First-principles data

Q: What does RPBE give for Cu3Au-type Pt3Sc?
A: The density of states within about 0.2 eV of the Fermi level is 0.670 states/eV per atom and the mean Fermi velocity is 3.936 10⁵ m/s.

Q: What does LDA give for PtGe in P63/mmc (on the lattice of PtSn)?
A: The density of states within about 0.2 eV of the Fermi level is 0.531 states/eV per atom and the mean Fermi velocity is 6.789 10⁵ m/s.

Task: estimate the r2SCAN result for D022 Al3V (-2.4% strain applied along the [110] axis) (remark: doubtful).
Answer: density of states within about 0.2 eV of the Fermi level 0.152 states/eV per atom

Task: estimate the PBE result for tetragonal TaTiC2 (tantalum titanium carbide) in P-4m2 (in the TaSiC2 lattice).
Answer: density of states within about 0.2 eV of the Fermi level 0.345 states/eV per atom and mean Fermi velocity 5.533 10⁵ m/s

Task: estimate the PBEsol result for tetragonal intermetallic TaMo2 in I4/mmm.
Answer: density of states within about 0.2 eV of the Fermi level 0.429 states/eV per atom, mean Fermi velocity 7.964 10⁵ m/s, Drude plasma energy (mean over directions) 7.183 eV, Drude plasma energy (in the basal plane) 7.395 eV, Drude plasma energy (along c) 6.739 eV and resistivity times mean free path, ρλ (mean over directions) 8.675 10⁻¹⁶ Ω m²

Task: estimate the r2SCAN result for L1₁-ordered CuPt (at a pressure of 3 GPa).
Answer: density of states within about 0.2 eV of the Fermi level 0.382 states/eV per atom and mean Fermi velocity 8.117 10⁵ m/s

Task: estimate the r2SCAN result for α-Ti in P6_3/mmc (-1.6% (0001) biaxial strain).
Answer: density of states within about 0.2 eV of the Fermi level 0.894 states/eV per atom, mean Fermi velocity 2.965 10⁵ m/s, Drude plasma energy (mean over directions) 3.842 eV, Drude plasma energy (in the basal plane) 3.726 eV, Drude plasma energy (along c) 4.064 eV and resistivity times mean free path, ρλ (mean over directions) 12.34 10⁻¹⁶ Ω m²
In the lab, unstrained Ti (P63/mmc) shows a plasma energy of 2.52 eV (Drude fit by eye to infrared optical constants).

Task: estimate the PBE result for α-Sn in Fd-3m.
Answer: density of states within about 0.2 eV of the Fermi level 0.082 states/eV per atom

Task: estimate the PBE result for cubic O3Re in Pm-3m (remark: doubtful).
Answer: density of states within about 0.2 eV of the Fermi level 0.216 states/eV per atom

Task: estimate the PBE+D3(BJ) result for cubic intermetallic CaPb3 in Pm-3m (in the LaPb3 lattice).
Answer: density of states within about 0.2 eV of the Fermi level 0.379 states/eV per atom

Q: What does PBE give for δ-TiH2 in Fm-3m?
A: The density of states within about 0.2 eV of the Fermi level is 0.582 states/eV per atom and the mean Fermi velocity is 1.897 10⁵ m/s.

Task: estimate the PBE result for Ag2In3 in P-3m1.
Answer: density of states within about 0.2 eV of the Fermi level 0.386 states/eV per atom

Task: estimate the PBEsol result for cubic intermetallic CoCuAl2 in Fm-3m (in the RhCuAl2 lattice).
Answer: density of states within about 0.2 eV of the Fermi level 0.556 states/eV per atom, mean Fermi velocity 5.254 10⁵ m/s, largest spin moment on one atom 0.000 μB, Drude plasma energy (mean over directions) 5.909 eV and resistivity times mean free path, ρλ (mean over directions) 8.264 10⁻¹⁶ Ω m²

Task: estimate the PBEsol result for tetragonal intermetallic Ti2CuAl in P4/mmm.
Answer: density of states within about 0.2 eV of the Fermi level 0.873 states/eV per atom, mean Fermi velocity 2.706 10⁵ m/s, shear modulus (Hill average) 64.29 GPa, Young's modulus (Hill average) 165.7 GPa, elastic constant C11 183.4 GPa and elastic constant C12 91.73 GPa

Q: What does PBEsol give for hexagonal ZrB2 (zirconium boride) in P6/mmm (in the TaB2 lattice)?
A: The density of states within about 0.2 eV of the Fermi level is 0.099 states/eV per atom, the Drude plasma energy (mean over directions) is 4.622 eV, the Drude plasma energy (in the basal plane) is 4.766 eV, the Drude plasma energy (along c) is 4.322 eV, the resistivity times mean free path, ρλ (mean over directions) is 21.86 10⁻¹⁶ Ω m² and the resistivity times mean free path, ρλ (in the basal plane) is 20.17 10⁻¹⁶ Ω m².

Task: estimate the PBEsol result for cubic intermetallic TiRu in Pm-3m (in the HfRu lattice).
Answer: density of states within about 0.2 eV of the Fermi level 0.266 states/eV per atom, mean Fermi velocity 6.146 10⁵ m/s, shear modulus (Hill average) 71.41 GPa, Young's modulus (Hill average) 176.0 GPa, elastic constant C11 261.2 GPa and elastic constant C12 33.70 GPa